When zinc-blende CuCl (F-43m) is calculated with HSE06, the theoretical E_g^dir is 2.340 eV. When it is measured, the band gap is 3.4 eV (4 K).

When ordered Sn0.2Si0.8C (P3m1, No. 156) ((0001)-plane biaxial strain: -0.75%) is calculated with vdW-DF-C09, the average electron effective mass is 0.33 m₀.